Calculated properties

tetragonal TiTa (space group P4/mmm) by r2SCAN-L -> DOS within ~0.2 eV of EF 2.072 states/eV per atom, average vF 3.582 10⁵ m/s
tetragonal Ti₃RuRh₂ (space group P4/mmm) by rev-vdW-DF2+SOC -> DOS within ~0.2 eV of EF 1.043 states/eV per atom
orthorhombic V₃Mn₆Al₂Ga (space group Immm) by r2SCAN+rVV10 (remark: doubtful) -> DOS within ~0.4 eV of EF 0.449 states/eV per atom, degree of spin polarisation around EF 11.39 %, largest local magnetic moment (spin contribution) 3.395 Bohr magnetons
orthorhombic RbLiH₂I₄ (space group I222) by MACE-MPA-0 (machine-learned potential) -> formation energy per atom -0.8 eV/atom
cubic Au₇Pt (space group Fm3̄m) by BEEF-vdW -> computed bandgap 0.0 eV
monoclinic AlGa₃SiO₈ (space group Cm) by MACE-MPA-0 (machine-learned potential) -> K0 167 GPa
monoclinic Ta₄Mo (space group C2/m) by PBEsol+DMFT -> long-time d-shell moment in the paramagnet (maximum over sites) 0.000 Bohr magnetons, largest instantaneous d-electron local moment 1.735 Bohr magnetons, quasiparticle mass enhancement 1/Z 1.014
tetragonal Ti₆Ga₂C (space group P4/mmm) by HISS -> computed bandgap 0.0 eV
scheelite-type yttrium orthovanadate, [001] axis strained uniaxially by -1% by r2SCAN -> mean atomic volume 12 Å³/atom [measured: unstrained YVO4 (I41/amd): volume 13.28 Å³/atom (diffraction)]
monoclinic Mg₂BeHgZn₂Te₆ (space group C2) by SCAN+rVV10 -> mean atomic volume 29 Å³/atom
trigonal Sc₂MnIr₂Sn (space group P3̄m1) by PBEsol -> min. optical phonon freq. at Γ (imag. as negative) 87.46 1/cm
CdBiSbTe (space group R3m) by PBEsol -> min. optical phonon freq. at Γ (imag. as negative) 16.71 1/cm
orthorhombic HgZnS₂ (space group Pmc2₁) by PBEsol -> mean atomic volume 22 Å³/atom
cubic Rh₂ZnAl (space group Fm3̄m) by PBEsol -> mean atomic volume 13 Å³/atom
stannite Ag₂CoSnS₄ by PBEsol+SOC -> largest local magnetic moment (spin contribution) 2.182 Bohr magnetons, maximum absolute m_orb over all atomic sites 0.222 Bohr magnetons
monoclinic CdPbAsSb (space group Cc) by SevenNet-0 (machine-learned potential) -> K0 32 GPa